With r2SCAN, we obtain for cubic Ni2ZnSi [Fm-3m, No. 225] an enthalpy of formation of -0.36 eV per atom.

With NEVPT2, we obtain for rhombohedral MgCrO4 (magnesium chromate) [R-3c, No. 167] a position of the ³T_2(³F) band of Ni²⁺ of 1.13 eV, a Ni²⁺ ³T_1(F) absorption band energy of 1.90 eV and an energy of the ³T_1(³P) absorption band of Ni²⁺ of 3.49 eV.

Calculations on a (100)-oriented cubic Sr3SnSeS3 surface [Pm-3m, No. 221] with r2SCAN yield a surface energy of 0.35 J m⁻².

With r2SCAN+rVV10, we obtain for tetragonal TiSb2 (titanium diantimonide) [I4/mcm, No. 140] a compression modulus of 98 GPa. Experiment gives it a bulk modulus of 91 GPa (CuAl2-type, resonant ultrasound spectroscopy).

Calculations on triclinic Co4Cr5O19 [P-1, No. 2] with r2SCAN+U+rVV10 yield a density of 2.44 g cm⁻³ and a decomposition energy (negative if stable) of 138 meV per atom.

With r2SCAN, we obtain for a (150)-oriented beta-molybdenum monoboride surface [Cmcm, No. 63] a WF of 4.64 eV.

Calculations on trigonal Cd2Zn2Ti9N8 [P-3m1, No. 164] with r2SCAN yield a Wulff-averaged surface energy of 0.95 J m⁻², a Wulff area fraction of the main facet family of 66 %, an equilibrium crystal shape (ECS) flatness of 3.74, an elongation of the crystal's equilibrium form of 1, an equilibrium crystal shape (ECS) sphericity Ψ of 0.67 and an energy of formation for a particle 5 nanometres in size of -1.393 eV per atom.

Calculations on Na on Sr's site in BaSr3Ti2Ge2O12 [Pn-3m] with the study of a defect (r2SCAN, against HSE06's band edges, with one trapped carrier's self-interaction removed) yield a ΔEf of the defect at midgap under optimal growth conditions for its formation of 0.13 eV.